Computed values

Q: What does PBEsol give for La3LuO6 in Cm?
A: The ΔHf is -3.51 eV per atom.

Q: What does revTPSS give for trigonal AlGaIn4P6 in P3m1, no. 156 (remark: doubtful: it includes the strain energy of another functional's geometry)?
A: The ΔHf is -0.23 eV per atom.

Task: estimate the PBE result for hexagonal Co4Fe3Y2B3 in P6/mmm, no. 191.
Answer: ΔHf -0.33 eV per atom

Q: What does rSCAN give for hexagonal PtWGe in P-62m, no. 189?
A: The ΔHf is 0.13 eV per atom.

Task: estimate the PBEsol result for orthorhombic K2SiO3 (potassium metasilicate) in Cmc2_1, no. 36.
Answer: ΔHf -2.39 eV per atom
Experiment gives K2SiO3 (phase not stated) a formation enthalpy of -372.5 kcal/mol (298 K, crystalline, from the elements).

Task: estimate the LDA result for cubic perovskite potassium niobate (remark: doubtful: it includes the strain energy of another functional's geometry).
Answer: ΔHf -2.95 eV per atom
As measured, KNbO3 (orthorhombic perovskite, Amm2) has a formation enthalpy of -1336 kJ/mol (powder, 298 K, oxide melt solution calorimetry with thermochemical cycle).

Task: estimate the PBEsol result for trigonal Zr2Si4C5Ge in P3m1, no. 156 (remark: doubtful: it includes the strain energy of another functional's geometry).
Answer: ΔHf -0.05 eV per atom

Task: estimate the PBE result for tetragonal SnTiCa2O6 in P4/mmm, no. 123 (remark: doubtful: it includes the strain energy of another functional's geometry).
Answer: ΔHf -2.49 eV per atom

Task: estimate the PBEsol result for orthorhombic SnAgCa2 in Amm2, no. 38.
Answer: ΔHf -0.49 eV per atom

Task: estimate the PBE+U result for orthorhombic Gd5Ge2Sb2 in Cmce, no. 64.
Answer: ΔHf -0.95 eV per atom

Q: What does RPBE give for hexagonal Sn2Cu2CeLa in P-6m2, no. 187 (remark: doubtful: it includes the strain energy of another functional's geometry)?
A: The ΔHf is -0.50 eV per atom.

Q: What does WC give for trigonal ZrSi3C2Ge2 in P3m1, no. 156 (remark: doubtful: it includes the strain energy of another functional's geometry)?
A: The ΔHf is 0.11 eV per atom.

Task: estimate the rev-vdW-DF2 result for rhombohedral ZnPTe3 in R-3, no. 148.
Answer: ΔHf -0.02 eV per atom

Task: estimate the PBE result for monoclinic RuZrSr2O6 in C2/m, no. 12.
Answer: ΔHf -2.57 eV per atom

Q: What does PET-OMAD-S (machine-learned potential) give for monoclinic InP2N3 in Cm, no. 8?
A: The ΔHf is -0.29 eV per atom.

Q: What does PBEsol give for tetragonal SnHf3O8 in P-4m2, no. 115?
A: The ΔHf is -3.10 eV per atom.

Q: What does PBE+U give for tetragonal MnSr2Si2O7 in P-42_1m, no. 113?
A: The ΔHf is -3.21 eV per atom.

Task: estimate the PBE result for Cs3PtF5 in P4/mbm.
Answer: ΔHf -2.23 eV per atom

Q: What does MACE-MPA-0 (machine-learned potential) give for trigonal Sn2Co2Ni in P3m1, no. 156?
A: The ΔHf is -0.02 eV per atom.

Q: What does PBE give for tetragonal Sn2AuCu2Ag in I4mm, no. 107?
A: The ΔHf is -0.03 eV per atom.

Q: What does PET-MAD-S 1.6 (machine-learned potential) give for orthorhombic AsGaAlP3 in Imm2, no. 44?
A: The ΔHf is -0.15 eV per atom.

Q: What does PBEsol give for monoclinic Al2Ga2N3P in Pm, no. 6?
A: The ΔHf is -0.74 eV per atom.

Q: What does MS2 give for hexagonal ReZrS2Se2 in P-6m2, no. 187 (remark: doubtful: it includes the strain energy of another functional's geometry)?
A: The ΔHf is -0.66 eV per atom.

Q: What does SevenNet-0 (machine-learned potential) give for monoclinic Sc2Cd3SiO8 in Cm, no. 8?
A: The ΔHf is -2.09 eV per atom.

Task: estimate the revTPSS result for orthorhombic InAlPBi in Pmm2, no. 25 (remark: doubtful: it includes the strain energy of another functional's geometry).
Answer: ΔHf -0.01 eV per atom

Task: estimate the WC result for monoclinic Ni2Ti2GeSi3 in Pm, no. 6 (remark: doubtful: it includes the strain energy of another functional's geometry).
Answer: ΔHf -0.46 eV per atom

Task: estimate the MS2 result for orthorhombic WTi2CN2 in Imm2, no. 44 (remark: doubtful: it includes the strain energy of another functional's geometry).
Answer: ΔHf -1.02 eV per atom

Q: What does PBE+D3(BJ) give for 3C-silicon carbide in F-43m, no. 216?
A: The ΔHf is -0.32 eV per atom.
When it is measured, the formation enthalpy is -62.7 kJ/mol (3C, 298 K).

Q: What does PBEsol give for tetragonal Sn2SSe in P4/nmm, no. 129?
A: The ΔHf is -0.45 eV per atom.

Task: estimate the PBE result for trigonal AlZrN2 in P-3m1, no. 164.
Answer: ΔHf -1.14 eV per atom

Q: What does PBE give for monoclinic Cu2Zr3Hf in P2/m, no. 10?
A: The ΔHf is -0.15 eV per atom.

Q: What does LDA give for trigonal NbTa2P3 in P3m1, no. 156 (remark: doubtful: it includes the strain energy of another functional's geometry)?
A: The ΔHf is -0.11 eV per atom.